Simulation summary

| Compound | Space group | Method | Volume [Å³/atom] | observed |
|---|---|---|---|---|
| O₇Ta₂Th | C2/m | DFT-HSE06 | 12.4 | - |
| Cd₅Li₂ | C2/c | DFT-r2SCAN | 19.5 | - |
| rhombohedral Al4C3 | R-3m | r²SCAN+rVV10 | 11.4 | volume = 11.42 Å³/atom (diffraction) |
| P₂S₆SbTl | P2₁ | r²SCAN+rVV10 | 24.2 | - |
| CuSb₃Sn₂ | R3m | r²SCAN+rVV10 | 25.7 | - |
| SbSn₃Te₂ | Immm | r²SCAN+rVV10 | 30.3 | - |
| Al₅CuW₂ | P4/mmm | DFT-r2SCAN | 14.5 | - |
| Al₄As₃Bi | P4̄3m | r²SCAN+rVV10 | 24.8 | - |
| Au₄Li₂Th | I4/mmm | DFT-r2SCAN | 18.9 | - |
| Ca₄HfO₆ | R3̄c | DFT-r2SCAN | 13.6 | - |
| MgTi5N6 | C2/m | DFT-r2SCAN | 9.5 | - |
| CoNd₅Te₂ | I4/mcm | DFT-r2SCAN | 29.5 | - |
| Bi₃InS₆ | R3m | r²SCAN+rVV10 | 25.2 | - |
| Ge₄Sc₂Zr₃ | Pnma | DFT-r2SCAN | 19.8 | - |
| FO₃SeTm | P2₁/c | r²SCAN+rVV10 | 12.7 | - |
| C₅Y₄ | Pbam | r²SCAN+rVV10 | 16.0 | - |